Calculated properties

CdMn3Se2Te2 (R3m, No. 160) (1.5 GPa) was studied in PET-OMat-S (machine-learned potential) (remark: not the ground state), where its average volume per atom equals 29 Å³/atom.
Within hybrid DFT (HSE06), SnS (P21/m, No. 11) is found to have an average volume per atom of 25 Å³/atom. In the lab, SnS (Pnma) shows a volume of 24.31 Å³/atom (diffraction).
Within BEEF-vdW, In5AlP6 (Pm, No. 6) is found to have an average volume per atom of 26 Å³/atom.
Within hybrid DFT (HSE06), Cr5B3 (I4/mcm) (at 3 GPa) is found to have an average volume per atom of 9 Å³/atom. In experiments on Cr5B3 (I4/mcm) at ambient pressure, the volume is 9.18 Å³/atom (diffraction).